With DFT-PBEsol, we obtain for a neutral Na-on-Pd antisite in a sheet of sodium hexachloropalladate (Na2PdCl6) (36-atom cell) a total spin moment per cell of 3 μB and a maximum local spin moment of 0.338 μB.
Calculations on Zr5RhZn4 [P4/mmm] with DFT (LDA) (remark: doubtful: it includes the strain energy of another functional's geometry) yield a heat of formation of -0.34 eV atom⁻¹.
Calculations on a neutral Ce vacancy defect in CeOsSi3 [#107] (25-atom cell, from the pure elements) with DFT-PBEsol yield a ΔE_f of 4.86 eV.
Calculations on the (100) surface of AlZn7 [#139] (7.7 Å film) with HISS (remark: doubtful: it includes the strain energy of another functional's geometry) yield a γ_surf of 1.07 J m-2.
With DFT-r2SCAN, we obtain for BGe5N8 [#9] (middle pair) (remark: doubtful: the cell, or its vacuum, may be too small for this result) an E(pair) − E(isolated defects) of -0.781 eV.
With DFT (LDA), we obtain for Pt2S10Sn3 [#12] (remark: doubtful: it includes the strain energy of another functional's geometry) a heat of formation of -0.54 eV atom⁻¹.
Calculations on Al substituting for Fe in FeGa5 [I4/mcm] (1 in 8) with DFT-r2SCAN yield an a-axis length of 6.359 Å, a lattice parameter c of 9.631 Å, an avg. dopant–NN distance (10 neighbors) of 2.695 Å and a relative variation of the volume per atom of 1.693 %.
Calculations on Mo2V [#139] with MVS yield a theoretical band-gap energy of 0.00 eV.
Calculations on Cs at the Rb position in CrF6NaRb2 [#225] (1 in 6) with DFT-r2SCAN yield a total spin moment per cell of 9 μB and a maximum local spin moment of 2.550 μB.
Calculations on the (100) surface of HfSi2Ti2 [#127] (3.4 Å film) with DFT-PBEsol yield a DOS within ~0.2 eV of E_F of 1.520 states/eV per atom.
Calculations on a neutral Sb vacancy defect (site 5 of 8) in ordered In0.25Ga0.75Sb [#160] (48-atom cell, from the pure elements) with SOGGA (remark: doubtful: it includes the strain energy of another functional's geometry) yield a ΔE_f of 1.78 eV.
With rev-vdW-DF2, we obtain for Mn at the Mg position in MgSn2 [#155] (1 in 8) (remark: doubtful) a DOS within ~0.4 eV of E_F of 0.484 states/eV per atom.
Calculations on Bi2GaZr6 [#189] with PET-OMat-S (machine-learned potential) yield a bulk modulus of 100 GPa.
Calculations on the (10-11) surface of Au3In3Sn [R-3] (13.1 Å film) with r2SCAN+SOC yield a work function of 4.26 eV.
When undoped Sb2SeTe2 (R-3m) is measured, the band gap is 0.34 eV (296 K, optical transmission). Calculations on Y substituting for Sb in tetradymite-type Sb2SeTe2 [R-3m] (1 in 14) with r2SCAN+D3(BJ) (remark: doubtful) yield a theoretical largest energy gap near the Fermi level of 0.518 eV and a theoretical E_gap (HOMO-LUMO) of 0.518 eV.
Experimentally, bulk Mg0.25Zn0.75Te (alloy, F-43m) has a band gap of 2.4 eV (UV-vis-NIR transmittance). With DFT-HSE06, we obtain for the (11-20) surface of ordered Mg0.25Zn0.75Te [#156] (8.7 Å film) a theoretical minimum direct band gap of 3.026 eV.
Calculations on the (101) surface of CCaFe [#129] (12.6 Å film) with HSE12s yield a theoretical band-gap energy of 0.00 eV.
Calculations on the (100) surface of HfScSn [#129] (12.5 Å film) with r2SCAN+SOC yield a theoretical band-gap energy of 0.00 eV.
With DFT-PBEsol, we obtain for Sc6ZnSe5 [C2/m] a DOS within ~0.4 eV of E_F of 0.451 states/eV per atom, a Hill shear modulus of 49.15 GPa, a Young's modulus E in the Hill approximation of 123.6 GPa, a Poisson's ratio (Voigt–Reuss–Hill average) of 0.258, an isotropic aggregate V_P of 5.412 km/s and an aggregate shear-wave velocity V_S of 3.092 km/s.
Calculations on Ga at the Sn position (3-fold site) in tritin tetroxide (Sn3O4) [#14] (1 in 12) with HSE12s (remark: doubtful: differences from other cells or methods may come from unequal k-meshes, smearings or other settings) yield a maximum local spin moment of 0.089 μB.
With DFT (LDA), we obtain for a neutral Ga interstitial in Ba4Ga2O [#11] (28-atom cell, from the pure elements) (remark: doubtful: it includes the strain energy of another functional's geometry) a ΔE_f of -1.11 eV.
Calculations on As at the Ge position in Ge2Ru2Sr [#139] (1 in 10) with DFT-PBEsol yield a DOS within ~0.4 eV of E_F of 0.519 states/eV per atom.
With r2SCAN+D3(BJ)-ATM, we obtain for the (001) surface of CsAu2F7 [C2/c] (12.6 Å film) an ionization potential of 8.15 eV.
Calculations on the (010) surface of Ag4AlAu [#65] (18.8 Å film) with r2SCAN+SOC (remark: doubtful: it includes the strain energy of another functional's geometry) yield a γ_surf of 1.12 J m-2.
With DFT-PBEsol, we obtain for AlLiMoOs [#216] a DOS within ~0.4 eV of E_F of 0.228 states/eV per atom.
Calculations on Ti at the Nb position in cubic BaNbO3 (12.5% Ti) with DFT-HSE06 yield a DOS within ~0.4 eV of E_F of 0.226 states/eV per atom.
Calculations on Cd at the Au position (site 2 of 2) in Au4S3Tl2 [#59] (1 in 16) with r2SCAN+rVV10 yield a substitutional energy of 0.41 eV.
With r2SCAN+D3(BJ), we obtain for the (110) surface of Ga3Rh2Ru [#123] (8.5 Å film) a γ_surf of 2.11 J m-2.
With DFT-PBEsol, we obtain for a (11-20) film of Ta4SnC2P (about 8 Å thick (on the ordered crystal's own axes), with Ge for the outermost Sn) a DOS within ~0.2 eV of E_F of 0.601 states/eV per atom.
With r2SCAN+rVV10, we obtain for CoCs2Pd2S4 [#69] a maximum local spin moment of 1.093 μB.
Calculations on SrMoF6 [C2] with DFT-r2SCAN yield a theoretical band-gap energy of 0.57 eV.
With MS0, we obtain for the (100) surface of Al4As3GaP2 [#44] (7.9 Å film) an electron affinity χ of 4.10 eV.